NdAgCl<sub>4</sub> [C2/c, no. 15] by r2SCAN+rVV10 => atomic volume 25.4 Å³/atom
CdGa<sub>2</sub>SiN<sub>4</sub> [Pmn2<sub>1</sub>, no. 31] by HSEsol => atomic volume 11.3 Å³/atom
Li<sub>5</sub>CuSi<sub>3</sub>O<sub>9</sub> [P2<sub>1</sub>, no. 4] by r²SCAN => atomic volume 10.1 Å³/atom
Cs<sub>2</sub>AgTaTe<sub>4</sub> [Fddd, no. 70] by r2SCAN+rVV10 => atomic volume 40.2 Å³/atom
V<sub>2</sub>Mo<sub>4</sub>N<sub>7</sub> [P6<sub>3</sub>/mcm, no. 193] by r²SCAN => atomic volume 9.9 Å³/atom
Sr2Nb2O5N [P4/nbm] by r²SCAN => atomic volume 13.0 Å³/atom
La<sub>6</sub>AgSb<sub>5</sub> [C2/m, no. 12] by r²SCAN => atomic volume 34.8 Å³/atom
Mn3Fe3Ge2 [P-6m2] by r²SCAN => atomic volume 13.0 Å³/atom
Mn3Pt [P-4m2] by r²SCAN => atomic volume 14.6 Å³/atom [observed: Mn3Pt (Pm-3m): volume 14.08 Å³/atom (diffraction)]
LaPt3Al2 [P6/mmm] by r²SCAN => atomic volume 18.1 Å³/atom
CsSc<sub>3</sub>Zr<sub>4</sub>N<sub>8</sub> [P3m1, no. 156] by r²SCAN => atomic volume 13.1 Å³/atom
Zn<sub>3</sub>MoN<sub>4</sub> [P6<sub>3</sub>mc, no. 186] by HSE => atomic volume 12.2 Å³/atom [observed: Zn3MoN4 (Pmn21): volume 12.33 Å³/atom (295 K, diffraction)]
CeHfO<sub>4</sub> [I4<sub>1</sub>/a, no. 88] by r²SCAN => atomic volume 12.4 Å³/atom
KNi10Ge5 [P4/mmm] by r²SCAN => atomic volume 14.1 Å³/atom
Mg<sub>12</sub>AsTe<sub>10</sub>Br [P-42m, no. 111] by r2SCAN+rVV10 => atomic volume 32.5 Å³/atom
Hf<sub>4</sub>Ir<sub>2</sub>Pd<sub>2</sub>Sn<sub>2</sub>SbAs [Pm, no. 6] by r²SCAN => atomic volume 18.6 Å³/atom
ZnGa<sub>2</sub>SnN<sub>4</sub> [Pmn2<sub>1</sub>, no. 31] by r²SCAN => atomic volume 12.4 Å³/atom
YBO3 [R-3c] by GGA-PBEsol => atomic volume 11.7 Å³/atom [observed: YBO3 (Cmcm): volume 10.89 Å³/atom (diffraction)]
CsAcTh<sub>2</sub>Te<sub>4</sub> [R-3m, no. 166] by r²SCAN => atomic volume 37.7 Å³/atom
Ti<sub>3</sub>Mo<sub>2</sub>GeC<sub>4</sub> [P6<sub>3</sub>/mmc, no. 194] by r²SCAN => atomic volume 11.3 Å³/atom
CaMg<sub>2</sub>Pd<sub>9</sub> [R-3, no. 148] by r²SCAN => atomic volume 15.9 Å³/atom
Ac<sub>4</sub>Be<sub>3</sub>O<sub>9</sub> [Aem2, no. 39] by r²SCAN => atomic volume 14.0 Å³/atom
K2W4O13 [P-3] by r²SCAN => atomic volume 14.5 Å³/atom
AgTaSiO<sub>5</sub> [C2/c, no. 15] by HSE => atomic volume 12.7 Å³/atom
LaAl<sub>2</sub> [I4<sub>1</sub>/amd, no. 141] by r²SCAN => atomic volume 25.7 Å³/atom
Cd2Be2TeSe3 [C2] by r2SCAN+rVV10 => atomic volume 23.3 Å³/atom
Zn<sub>2</sub>SiO<sub>4</sub>-III by HSE => atomic volume 12.6 Å³/atom [observed: Zn2SiO4 (R-3): volume 12.42 Å³/atom (diffraction)]
weberite-type La<sub>3</sub>TaO<sub>7</sub> [Cmcm, no. 63] by r2SCAN+rVV10 => atomic volume 15.1 Å³/atom
olivine-type LiInSiO<sub>4</sub> by HSE => atomic volume 11.1 Å³/atom [observed: volume 11.02 Å³/atom (293 K, diffraction)]
In<sub>3</sub>SbAs<sub>2</sub> [Cmc2<sub>1</sub>, no. 36] by r2SCAN+rVV10 => atomic volume 30.1 Å³/atom
marcasite-type NiSb<sub>2</sub> by r²SCAN => atomic volume 21.1 Å³/atom [observed: volume 20.95 Å³/atom (diffraction)]
Fe<sub>2</sub>PtSi [F-43m, no. 216] by r²SCAN => atomic volume 12.7 Å³/atom